Calculations on Cd4PbS5 in R3m with vdW-DF2 yield a computed minimum direct band gap of 1.134 eV.

Calculations on Cu2GeSe3 in Cc, #9 (+1% [100] uniaxial strain) with HSE06 hybrid DFT yield a computed minimum direct band gap of 0.400 eV. As measured, unstrained Cu2GeSe3 (Cc) has a band gap of 0.81 eV (300 K, optical absorption edge).

With M05-2X, we obtain for HgMg3Se8Zn4 in P3m1, #156 a computed minimum direct band gap of 4.055 eV.

With HSE06 hybrid DFT, we obtain for AtBi3O4 in P4/mmm, #123 a computed minimum direct band gap of 1.871 eV and a median photon energy of the optical transitions of 6.157 eV.

Calculations on GaI4Na3 in I4/mmm, #139 (+1.5% [110] uniaxial strain) with HSE06 hybrid DFT yield a computed minimum direct band gap of 2.753 eV, an E_strain of 0.456 meV per atom and an applied uniaxial stress (σ > 0 for tension) of 0.281 GPa.

With HSE06 hybrid DFT, we obtain for cubic NaTaO3 in Pm-3m a computed minimum direct band gap of 4.483 eV, a shear modulus (VRH average) of 124.7 GPa, a Young's modulus (Voigt–Reuss–Hill average) of 314.4 GPa, a stiffness matrix element C11 of 495.3 GPa, a stiffness matrix element C12 of 80.80 GPa and a stiffness matrix element C44 of 87.65 GPa. Experimentally, NaTaO3 (orthorhombic, Pnma) has a band gap of 4.1 eV (direct).

Calculations on O8PbSrW2 in I-4, #82 (at the lattice parameters of BaSrW2O8) with TPSS yield a computed minimum direct band gap of 3.930 eV.

Calculations on BaGe7P12 in R-3, #148 (+2% (0001) biaxial strain) with HSE06 hybrid DFT yield a computed minimum direct band gap of 1.725 eV.